[RPBE] Hf2Pd (I4/mmm): volume = 20 Å³ per atom [lab value: volume = 19.48 Å³/atom (diffraction)]
[r2SCAN] D022 TiAl3 (I4/mmm), +2% uniaxial strain along [110]: electron-phonon coupling constant λ = 0.183, electrons' mean free path at 300 K = 14.22 nm
[LDA] In4P3As (I-42m): bulk modulus = 69 GPa
[PBEsol] MgAl2O4 spinel (Fd-3m), at 4.5 GPa: calculated band gap = 5.4 eV
[r2SCAN] rock-salt ScS (Fm-3m), +2% biaxial strain in the (111) plane: calculated band gap = 0.0 eV [lab value: unstrained ScS (Fm-3m): band gap = 0 eV (a metal, no gap)]
[EAM (force field)] face-centered cubic Ti: volume = 18 Å³ per atom [lab value: Ti (P63/mmc): volume = 17.64 Å³/atom (diffraction)]
[PET-OMAD-S (machine-learned potential)] rutile SnO2: elastic constant C44 = 87.47 GPa, Poisson's ratio (Hill average) = 0.381 [lab value: C44 = 103.7 GPa (single crystal), Poisson's ratio = 0.29 (298 K)]
[SevenNet-l3i5 (machine-learned potential)] HfTi2C3 (I4/mmm): elastic constant C44 = 151.4 GPa, Poisson's ratio (Hill average) = 0.213, longitudinal speed of sound in a polycrystal = 7.792 km/s, transverse speed of sound in a polycrystal = 4.705 km/s, elastic Debye temperature = 693.9 K
[HSE06@PBE] GaAlN2 (P4/mmm), at 10 GPa: calculated band gap = 2.7 eV
[GW (G₀W₀@PBE)] cubic ZnS: calculated smallest direct gap = 3.368 eV [lab value: band gap = 3.68 eV (cubic, 298 K)]
[GLLB-SC] cubic InP (F-43m), at 1.5 GPa: calculated smallest direct gap = 1.618 eV [lab value: InP (F-43m) at ambient pressure: band gap = 1.42 eV]
[PBEsol] MoCu2Al (F-43m) (remark: without LO-TO splitting): highest zone-center phonon frequency = 312 cm⁻¹
[MACE-MPA-0 (machine-learned potential)] NbRhCoAl (P4mm): bulk modulus = 202 GPa
[PBEsol] GeSi3 (P3m1): elastic constant C33 = 201.1 GPa, elastic constant C44 = 46.20 GPa, Poisson's ratio (Hill average) = 0.226, Vickers hardness (empirical estimate) = 8.854 GPa, longitudinal speed of sound in a polycrystal = 7.242 km/s, transverse speed of sound in a polycrystal = 4.308 km/s
[PBEsol] ScAuGe (P63mc), +1% biaxial strain in the (0001) plane, other dimensions held: energy relative to the unstrained cell = 3.545 meV/atom, mean in-plane stress, positive in tension = 3.043 GPa
[revPBE] Lu (P63/mmc): density of states within about 0.2 eV of the Fermi level = 1.628 states/eV per atom, mean Fermi velocity = 3.071 10⁵ m/s
[PBEsol on HSE06 bands with spin–orbit coupling] wurtzite SiC, at 5 GPa: electron mobility at 300 K (mean over directions) = 1607 cm²/(V s), electron mobility at 300 K (along c) = 2096 cm²/(V s), hole mobility at 300 K (mean over directions) = 127.3 cm²/(V s), hole mobility at 300 K (in the basal plane) = 134.1 cm²/(V s), hole mobility at 300 K (along c) = 113.8 cm²/(V s) [lab value: SiC (4H, P63mc) at ambient pressure: electron mobility = 0.1 m²/(V s) (along c), hole mobility = 115 cm²/(V s), hole mobility = 120 cm²/(V s) (in the basal plane, 298 K), hole mobility = 120 cm²/(V s) (along c, 298 K); SiC (α) at ambient pressure: electron mobility = 400 cm²/(V s) (300 K, pure material, phonon-limited)]
[PBEsol] HgTe (F-43m), at 4 GPa: shear modulus (Hill average) = 12.27 GPa, Young's modulus (Hill average) = 34.52 GPa, elastic constant C11 = 70.22 GPa, elastic constant C12 = 57.37 GPa, elastic constant C44 = 18.89 GPa, Poisson's ratio (Hill average) = 0.407 [lab value: HgTe (F-43m) at ambient pressure: shear modulus = 14.7 GPa, Young's modulus = 39.4 GPa (290 K, Hill average from single-crystal stiffnesses), C11 = 53.86 GPa (single crystal, 290 K, ultrasonic), C44 = 20.4 GPa (single crystal, 290 K), Poisson's ratio = 0.35 (290 K, Hill average from single-crystal stiffnesses); HgTe (cubic, F-43m) at ambient pressure: C12 = 36.6 GPa]
[GFN1-xTB (tight binding)] InGa2P2As (P3m1): elastic constant C44 = 29.67 GPa, Poisson's ratio (Hill average) = 0.294, Vickers hardness (empirical estimate) = 4.931 GPa, longitudinal speed of sound in a polycrystal = 4.951 km/s, transverse speed of sound in a polycrystal = 2.672 km/s, elastic Debye temperature = 309.3 K
[LDA] CaScSiH (P-6m2) (remark: without LO-TO splitting): highest zone-center phonon frequency = 1197 cm⁻¹
[r2SCAN] NiCuAl (P3m1): resistivity at 300 K = 8 μΩ cm
[PW91] InTe (Fm-3m), -1% biaxial strain in the (111) plane: calculated band gap = 0.0 eV [lab value: unstrained InTe (tetragonal TlSe-type, I4/mcm): band gap = 0.4 eV (77 K, scanning tunnelling spectroscopy)]
[rSCAN] Li2PtAl (F-43m): volume = 14 Å³ per atom [lab value: volume = 13.47 Å³/atom (diffraction)]
[PET-OMAD-S (machine-learned potential)] ZrCoAs (F-43m): longitudinal speed of sound in a polycrystal = 5.753 km/s, transverse speed of sound in a polycrystal = 3.214 km/s, elastic Debye temperature = 421.8 K
[r2SCAN] TaMo (P4/nmm): volume = 17 Å³ per atom
[PBEsol] rock salt ZrN, +0.5% uniaxial strain along [110]: density = 7.394 g/cm³, mean distance to the nearest neighbour = 2.275 Å, shortest distance from N to its first shell of neighbours = 2.275 Å, longest distance from N to its first shell of neighbours = 2.279 Å, mean transverse strain = -0.149 % [lab value: unstrained ZrN (cubic, Fm-3m): density = 7.09 g/cm³ (298 K)]
[SevenNet-0 (machine-learned potential)] IrS2 (P42/mnm): formation energy = -0.3 eV per atom [lab value: IrS2 (Pnma): formation enthalpy = -33 kcal/mol, or -0.477 eV/atom (298 K)]
[PET-MAD-S 1.6+D3(BJ) (machine-learned potential)] Al2NP (R3m), -1.6% biaxial strain in the (0001) plane: volume = 14 Å³ per atom
[PW91] InGaP2 (P3m1), +3.6% uniaxial strain along [0001]: volume = 24 Å³ per atom
[GLLB-SC] rock-salt CsF (Fm-3m), -3% biaxial strain in the (001) plane, other dimensions held: mean electron effective mass = 0.60 electron masses
[PET-MAD-S 1.6 (machine-learned potential)] hcp Sc: volume = 25 Å³ per atom [lab value: volume = 24.97 Å³/atom (diffraction)]
[PET-OMAD-S (machine-learned potential)] MoHfC2 (P-3m1): bulk modulus = 265 GPa